First-principles data

r²SCAN+rVV10 gives NbS8P2 (space group Cmce) a volume of 25.6 Å³/atom. In the lab, it shows a volume of 25.61 Å³/atom (diffraction). r²SCAN+rVV10 predicts that RhGa8O12F3 (space group P-3) has a volume of 10.2 Å³/atom. r2SCAN predicts that YOBr (space group Pmmn) has a volume of 24.7 Å³/atom. r²SCAN+rVV10 predicts that CuLi3O3 (space group P4_2/mnm) has a volume of 9.7 Å³/atom. r2SCAN gives BiKS2 (space group C2/m) a volume of 26.7 Å³/atom. Measurements on BiKS2 (R-3m) find a volume of 27.18 Å³/atom (293 K, diffraction). r²SCAN+rVV10 gives Nd18K2Te21 (space group P-62m) a volume of 34.0 Å³/atom. r²SCAN+rVV10 predicts that Tl2Nb5Te2 (space group I4/mmm) has a volume of 22.7 Å³/atom. r2SCAN gives BiGeTaO6 (space group P312) a volume of 12.7 Å³/atom.